First-principles data

Formula & Symmetry & Theory & Remark & Result & measured \\
\hline
Ca$_2$MgGaN$_3$ & Cm, no. 8 & LDA & - & calculated E$_g$^dir 1.20 eV & - \\
K$_4$Ba$_5$W$_7$O$_{28}$ & P$\bar{4}$, no. 81 & r2SCAN, of the electrons alone, at long wavelengths & - & optical refractive index 1.725; Δn 0.013 & - \\
K$_2$MgZrO$_4$ & C2/m, no. 12 & r2SCAN & - & crystallographic density D$_x$ 3.91 g cm⁻³; energy relative to the most stable decomposition products 44 meV per atom; E$_{coh}$ 5.28 eV per atom & - \\
K2PtI6 & I4/m & r2SCAN+rVV10 with independent particles and r2SCAN+rVV10's gap & - & ion-clamped dielectric constant within the independent-particle approximation (IPA) 7.53; spread of the absorption onset energy E$_{onset}$ between polarisations 0.32 eV & - \\
Sr2AgSi3 & Fmmm & r2SCAN & - & magnetic moment 0.0 μB/atom & - \\
NaBO2 & P21/c & r2SCAN & - & mean atomic volume 13 Å3/atom & NaBO2 (R-3c): volume 11.08 Å³/atom (diffraction) \\
KH$_2$PO$_4$ & Fdd2, no. 43 & r2SCAN+rVV10 & - & E$_f$ -2.0 eV per atom & KH2PO4 (I-42d): formation enthalpy -373.36 kcal/mol (298 K) \\
NdCuOTe & P4/nmm & r2SCAN & 4f moments left out & magnetic moment 0.0 μB/atom & - \\
Cs$_6$PtTe$_2$ & Fm$\bar{3}$m, no. 225 & r2SCAN+rVV10 & - & mean atomic volume 45 Å3/atom & - \\
Ti$_3$NbGa$_2$ & P$\bar{3}$m1, no. 164 & r2SCAN & - & crystallographic density D$_x$ 6.46 g cm⁻³; energy relative to the most stable decomposition products -21 meV per atom; E$_{coh}$ 4.83 eV per atom; D(E$_F$) 0.73 per eV per atom & - \\
Li$_6$GaAs$_3$ & R$\bar{3}$c, no. 167 & r2SCAN+D4 & - & magnetic moment 0.0 μB/atom & - \\
ZnCN$_2$ & I$\bar{4}$m2, no. 119 & r2SCAN, of the electrons alone, at long wavelengths & - & optical refractive index 1.865; Δn 0.605 & - \\